Rb2Ge2S5 [C2/c] was studied in r²SCANh, where its formation energy per atom equals -0.94 eV per atom.

Within PBEsol, AgHg2AlTe4 [I-42m] (temperature: 300) is found to have a phonon thermal conductivity κph in the best heat-conducting direction at room temperature (Boltzmann transport, PBEsol functional) of 1.17 W/m-K, an orientation-averaged κph at room temperature with all elements monoisotopic, from PBEsol Boltzmann transport of 1.09 W/m-K, a 4ph share of the total scattering rate of heat-carrying phonons in a PBEsol phonon BTE calculation at room temperature of 34.0 %, a Λ50 (PBEsol phonon BTE, 300 K) of 73.4 nm, a κL along a at room temperature (PBEsol, phonon BTE) of 1.17 W/m-K and a b-axis lattice thermal conductivity κ_lat at room temperature (PBEsol, phonon BTE) of 1.17 W/m-K.

SnRu [P2_13] was studied in Boltzmann equation in r²SCAN, where its coherence fraction κC/(κP + κC) at room temperature from r2SCAN BTE calculations equals 2.58 %, its r2SCAN Boltzmann-transport lattice thermal conductivity anisotropy (highest/lowest direction) at room temperature equals 1.00, its worst-direction phonon thermal conductivity kph at room temperature (Boltzmann transport, r2SCAN) equals 5.02 W/m-K, its average phonon broadening relative to mode frequency at room temperature from the BTE with the r2SCAN functional equals 1.00 %, its Tr(κL)/3 at room temperature from DFT (r2SCAN) and the Boltzmann transport equation equals 5.02 W/m-K and its isotropically averaged lattice contribution to the thermal conductivity for a crystallite size of 50 nm at room temperature (DFT, r2SCAN) equals 3.2 W/m-K.

Within r²SCAN, Ga2SeS [Pnma] is found to have a high-frequency dielectric constant of 6.27. Experimentally, Ga2SeS (alloy, P63/mmc) has an electronic permittivity of 6.21 (single-oscillator fit of optical refractive index).

Al9Mn3Ca [C2/m] was studied in r²SCAN, where its formation energy per atom equals -0.27 eV per atom.

IrRuCa2O6 [P2_1/c] was studied in r²SCAN, where its average volume per atom equals 11.4 Å³/atom.

Within the Bethe-Salpeter equation for an X-ray absorption spectrum (on r²SCAN's bands), CuSrTeF [P4/nmm] is found to have a BSE-calculated cross-section σ at the first peak of the fluorine K-edge NEXAFS spectrum of 1.41 Mb.

Within r²SCAN+rVV10, Zr2CuSb3 [P-4m2] is found to have a net spin moment of 0.00 μB per atom.

Within r²SCAN, AlIrMg2 [P6_3/mmc] is found to have an optical transmission window width above the lowest-energy plasmon of 0.00 eV, a width of the energy window where the principal components of Re ε differ in sign of 0.00 eV, a chroma C* of 9, a L* of 74, an a* of -2 and a b* color value (+ yellow, − blue) of -8.

AlInCu2S4 [I-4] was studied in HSE06, where its BTE-calculated κ_latt in the direction of easiest heat flow at room temperature (DFT-HSE06) equals 6.03 W/m-K.

ZnHgS2 [R3m] was studied in G₀W₀@r²SCAN (with r²SCAN's spin-orbit coupling added), where its calculated smallest direct gap from G0W0 with spin-orbit coupling equals 1.48 eV and its calculated energy of the minimum direct gap above Eg in G₀W₀ with SO coupling equals 0.00 eV.

Sb2OSe2 [C2/m] was studied in HSE06, where its calculated smallest direct band-gap energy Eg,dir equals 1.53 eV.

InCl2 [Pnna] was studied in HSE06, where its calculated smallest direct band-gap energy Eg,dir equals 4.13 eV, its ρ equals 3.01 g cm⁻³ and its formation energy with respect to competing phases equals 12 meV atom⁻¹. Experimentally, InCl2 (phase not stated) has a density of 3.655 g/cm³ (298 K).

bismuth disulfide (BiS2) [C2/m] was studied in r²SCAN+D4, where its formation energy per atom equals -0.36 eV per atom.

Within r²SCAN's bands fitted to HSE06's (with spin-orbit coupling), Bi3AsSe3 [P2_1/m] is found to have an energy gap Eg of the band structure used, at the HSE06+SOC level of 0.27 eV.

Within r²SCAN+rVV10, the (210) face of ZnMgTe2 [P-4m2] is found to have a surface energy σ of 0.56 J/m2.